[EAM (force field)] Fe2PtPd (space group P4/mmm): shear modulus (Hill average) = 58.47 GPa, Young's modulus (Hill average) = 159.1 GPa, elastic constant C11 = 293.2 GPa, elastic constant C12 = 117.5 GPa, elastic constant C13 = 169.8 GPa, elastic constant C33 = 212.5 GPa
[MACE-MPA-0 (machine-learned potential)] InGa2Al2AsP4 (space group Cm): shear modulus (Hill average) = 39.79 GPa, Young's modulus (Hill average) = 102.9 GPa, highest zone-centre vibration of the computed cell = 413.3 cm⁻¹, energy of mixing from InGa2Al2As5 and InGa2Al2P5 in the Cm structure = -0.980 meV/atom, Poisson's ratio (Hill average) = 0.293, Vickers hardness (empirical estimate) = 6.008 GPa
[MACE-MPA-0 (machine-learned potential)] InGaScAlO6 (space group R3): shear modulus (Hill average) = 81.44 GPa, Young's modulus (Hill average) = 210.1 GPa, elastic constant C11 = 322.4 GPa, elastic constant C12 = 150.1 GPa, elastic constant C13 = 91.24 GPa, elastic constant C33 = 231.6 GPa
[PBEsol] PbCdSeTe (space group R3m): shear modulus (Hill average) = 21.80 GPa, Young's modulus (Hill average) = 57.85 GPa, elastic constant C11 = 83.63 GPa, elastic constant C12 = 40.43 GPa, elastic constant C13 = 44.23 GPa
[GFN1-xTB (tight binding)] Ga4SbAs2P (space group P-42m): shear modulus (Hill average) = 28.96 GPa, Young's modulus (Hill average) = 74.74 GPa, highest zone-centre vibration of the computed cell = 281.1 cm⁻¹
[PET-OMat-S (machine-learned potential)] FeCoNi2 (space group Pmm2): shear modulus (Hill average) = 77.50 GPa, Young's modulus (Hill average) = 203.9 GPa, Poisson's ratio (Hill average) = 0.315, longitudinal speed of sound in a polycrystal = 5.733 km/s, transverse speed of sound in a polycrystal = 2.978 km/s, elastic Debye temperature = 445.8 K
[PBE] zinc(II) oxide (space group F-43m): shear modulus (Hill average) = 40.72 GPa, Young's modulus (Hill average) = 110.6 GPa, elastic constant C11 = 157.4 GPa, elastic constant C12 = 116.8 GPa, elastic constant C44 = 64.68 GPa, Poisson's ratio (Hill average) = 0.358 [lab value: ZnO (P63mc): shear modulus 47 GPa, Young's modulus 123 GPa; ZnO (zincite, P63mc): Poisson's ratio 0.357]
[PET-OMat-S (machine-learned potential)] PdNiGe2 (space group Pmn21): shear modulus (Hill average) = 43.08 GPa, Young's modulus (Hill average) = 115.7 GPa, Poisson's ratio (Hill average) = 0.342, longitudinal speed of sound in a polycrystal = 4.606 km/s, transverse speed of sound in a polycrystal = 2.256 km/s, elastic Debye temperature = 304.4 K
[PBEsol] InAl4GaN6 (space group Cm): shear modulus (Hill average) = 101.5 GPa, Young's modulus (Hill average) = 257.5 GPa, highest zone-centre vibration of the computed cell = 795.2 cm⁻¹, energy of mixing from InGa5N6 and InAl5N6 in the Cm structure = -4.409 meV/atom
[SevenNet-0 (machine-learned potential)] Ni6GeSi5 (space group Pm): shear modulus (Hill average) = 32.73 GPa, Young's modulus (Hill average) = 92.29 GPa
[MACE-MPA-0 (machine-learned potential)] luzonite-type In0.25Ga0.75P (space group P-43m): shear modulus (Hill average) = 40.27 GPa, Young's modulus (Hill average) = 103.0 GPa, highest zone-centre vibration of the computed cell = 345.2 cm⁻¹, energy of mixing from InP and GaP in the F-43m structure = 20.06 meV/atom, Poisson's ratio (Hill average) = 0.280, Vickers hardness (empirical estimate) = 6.080 GPa
[SevenNet-0 (machine-learned potential)] ordered In0.2Ga0.8As (space group I-4): shear modulus (Hill average) = 23.28 GPa, Young's modulus (Hill average) = 60.95 GPa, elastic constant C11 = 80.63 GPa, elastic constant C12 = 37.63 GPa, elastic constant C13 = 41.16 GPa, elastic constant C33 = 77.36 GPa
[PET-OMat-S (machine-learned potential)] MgZnO2 (space group P4/mmm): shear modulus (Hill average) = 86.46 GPa, Young's modulus (Hill average) = 218.2 GPa, energy of mixing from MgO and ZnO in the Fm-3m structure = -7.044 meV/atom, Poisson's ratio (Hill average) = 0.262, longitudinal speed of sound in a polycrystal = 7.264 km/s, transverse speed of sound in a polycrystal = 4.125 km/s
[r2SCAN] tausonite (STO): shear modulus (Hill average) = 122.2 GPa, Young's modulus (Hill average) = 301.6 GPa, elastic constant C11 = 352.3 GPa, elastic constant C12 = 107.7 GPa, elastic constant C44 = 122.1 GPa [lab value: shear modulus 117 GPa (perovskite, isotropic aggregate), Young's modulus 267 GPa, C11 319 GPa (cubic perovskite, 298 K), C12 105 GPa (cubic), C44 120.8 GPa (cubic perovskite, single crystal, 295 K, resonant ultrasound spectroscopy)]
[PBEsol] Ge4S2SeTe (space group Cm): shear modulus (Hill average) = 17.47 GPa, Young's modulus (Hill average) = 46.58 GPa, Poisson's ratio (Hill average) = 0.333, longitudinal speed of sound in a polycrystal = 3.612 km/s, transverse speed of sound in a polycrystal = 1.806 km/s
[SevenNet-l3i5 (machine-learned potential)] NaAgN2O4 (space group Cm): shear modulus (Hill average) = 7.03 GPa, Young's modulus (Hill average) = 18.63 GPa, Poisson's ratio (Hill average) = 0.325
[EAM (force field)] AgCuAl (space group P3m1): shear modulus (Hill average) = 37.21 GPa, Young's modulus (Hill average) = 101.2 GPa, elastic constant C11 = 180.6 GPa, elastic constant C12 = 95.31 GPa, elastic constant C13 = 84.28 GPa, elastic constant C33 = 192.5 GPa
[PET-MAD-S 1.6 (machine-learned potential)] Si4Ge3C (space group P-43m): shear modulus (Hill average) = 65.73 GPa, Young's modulus (Hill average) = 162.3 GPa, energy of mixing from SiGe and SiC in the F-43m structure = 264.3 meV/atom, Poisson's ratio (Hill average) = 0.234, Vickers hardness (empirical estimate) = 9.926 GPa, longitudinal speed of sound in a polycrystal = 6.924 km/s
[MACE-MPA-0 (machine-learned potential)] GaAl2AsSb2 (space group Imm2): shear modulus (Hill average) = 26.96 GPa, Young's modulus (Hill average) = 69.36 GPa, Poisson's ratio (Hill average) = 0.286, Vickers hardness (empirical estimate) = 4.071 GPa, longitudinal speed of sound in a polycrystal = 4.511 km/s, transverse speed of sound in a polycrystal = 2.469 km/s
[r2SCAN] Cd2SO (space group P4/mmm): shear modulus (Hill average) = 43.56 GPa, Young's modulus (Hill average) = 114.5 GPa, energy of mixing from CdO and CdS in the Fm-3m structure = 198.7 meV/atom, Poisson's ratio (Hill average) = 0.314, longitudinal speed of sound in a polycrystal = 4.876 km/s, transverse speed of sound in a polycrystal = 2.539 km/s
[PBEsol] Ga5AlPN2As3 (space group Pm): shear modulus (Hill average) = 46.70 GPa, Young's modulus (Hill average) = 119.6 GPa, highest zone-centre vibration of the computed cell = 513.1 cm⁻¹, energy of mixing from Ga5AlP3As3 and Ga5AlN3As3 in the Pm structure = 67.33 meV/atom, Poisson's ratio (Hill average) = 0.281, Vickers hardness (empirical estimate) = 7.052 GPa
[rigid-ion Morse (force field)] Ba2ZrSnO6 (space group Fm-3m): shear modulus (Hill average) = 96.30 GPa, Young's modulus (Hill average) = 242.0 GPa, elastic constant C11 = 307.7 GPa, elastic constant C12 = 94.43 GPa, elastic constant C44 = 89.98 GPa, Poisson's ratio (Hill average) = 0.256
[PET-MAD-S 1.6 (machine-learned potential)] In2Al2Se3S3 (space group C2): shear modulus (Hill average) = 30.35 GPa, Young's modulus (Hill average) = 80.88 GPa, highest zone-centre vibration of the computed cell = 348.5 cm⁻¹, energy of mixing from InAlS3 and InAlSe3 in the R32 structure = 6.255 meV/atom, Poisson's ratio (Hill average) = 0.332, longitudinal speed of sound in a polycrystal = 5.023 km/s
[PBEsol] Cu2InAlO4 (space group P-3m1): shear modulus (Hill average) = 49.17 GPa, Young's modulus (Hill average) = 133.1 GPa, elastic constant C11 = 199.6 GPa, elastic constant C12 = 85.96 GPa, elastic constant C13 = 112.0 GPa